## ordered Ba₀.₅Sr₀.₅PtPb₃ [No. 38]
HSEsol results
volume: 29 Å³/atom

## Bi₆S₂Se₂Te₅ [No. 12]
rev-vdW-DF2 results
volume: 32 Å³/atom

## ordered BBr₁.₅I₁.₅ [No. 174], at 3 GPa
r2SCAN+D3(BJ) results
volume: 29 Å³/atom

## V3S2Te4 [P3m1], no spin
rev-vdW-DF2 results
volume: 22 Å³/atom

## Ta₃TiW₂Pt₂ [No. 107]
mBEEF results
volume: 16 Å³/atom

## C7H9N [Fdd2], at 1 GPa
vdW-DF3-opt2 results
volume: 8 Å³/atom
measured: C7H9N (Fdd2) at ambient pressure: volume = 9.48 Å³/atom (120 K, diffraction)

## Sr₂SnMg₂Se₅ [No. 107]
MACE-MPA-0 (machine-learned potential) results
volume: 27 Å³/atom

## Mg3ZnSn2Si2O12 [P1]
LAK results
remark: doubtful: the cell isn't fully relaxed
volume: 11 Å³/atom

## Cu₂Se₃ [No. 166]
DFT (LDA) results
volume: 17 Å³/atom

## Ti5Cu3Al2 [P3m1]
EAM (force field) results
volume: 16 Å³/atom

## AuAl₂S₃I [No. 8]
DFT (LDA) results
volume: 23 Å³/atom

## NbRuNiSi₃ [No. 160]
DFT (r2SCAN) results
volume: 15 Å³/atom

## Mg₃Sn₃S₂Te₄ [No. 99]
DFT (r2SCAN) results
volume: 27 Å³/atom

## ordered Hf₀.₅Ti₀.₅Rh₃In₂ [No. 38], -1% (001) biaxial strain
PET-MAD-S 1.6 (machine-learned potential) results
remark: doubtful: it relaxed to a cell whose proportions differ from the given one's by over 8%
volume: 16 Å³/atom

## Ag₄CuAuNb₂Te₈ [No. 119], at 1.5 GPa
DFT (r2SCAN) results
volume: 30 Å³/atom

## scheelite-type PbWO4 [I41/a], +1% uniaxial strain along [001]
SevenNet-l3i5 (machine-learned potential) results
volume: 16 Å³/atom
measured: unstrained PbWO4 (I41/a): volume = 14.91 Å³/atom (1 K, diffraction)

## TaNbPt [P4/nmm]
DFT (PBEsol) results
volume: 17 Å³/atom

## HfZr3Sb2As2 [P3m1]
r2SCAN+SOC results
volume: 22 Å³/atom

## Ag₃VSSe₃ [No. 160]
PET-OMat-S+D3(BJ) (machine-learned potential) results
volume: 27 Å³/atom

## CrZn₃ [No. 139], (110)-layered antiferromagnetic order
DFT (PBEsol) results
volume: 13 Å³/atom

## AlBNSb [No. 156]
r2SCAN+rVV10 results
volume: 14 Å³/atom

## Li₂TiF₆ [No. 136], at 9 GPa
DFT (PBEsol) results
volume: 9 Å³/atom
measured: Li2TiF6 (P42/mnm) at ambient pressure: volume = 10.64 Å³/atom (diffraction)

## Fe₃Co₄Sn [No. 123]
PET-OMat-S (machine-learned potential) results
volume: 12 Å³/atom

## BaFeTeO₆ [No. 149]
DFT (r2SCAN) results
volume: 14 Å³/atom

## VMn₂Ge [No. 123], -1.2% (100) biaxial strain
DFT (PBEsol) results
volume: 11 Å³/atom

## alpha-Li₃N
PET-OMat-S (machine-learned potential) results
volume: 11 Å³/atom
measured: volume = 11.36 Å³/atom (diffraction)

## Ti₃VMo₄Pd₄ [No. 2]
SevenNet-l3i5 (machine-learned potential) results
volume: 16 Å³/atom

## Pd2NiSi4 [R-3m]
r2SCAN+rVV10 results
volume: 15 Å³/atom

## alpha-CO [P213]
rev-vdW-DF2 results
volume: 21 Å³/atom

## RbK2Co3F9 [P1]
PBE+U results
volume: 15 Å³/atom

## Al4B3P3As4 [R3m], +1.5% uniaxial strain along [0001]
DFT (r2SCAN) results
volume: 18 Å³/atom

## Fe₂Ni [No. 71]
MACE-MPA-0 (machine-learned potential) results
volume: 12 Å³/atom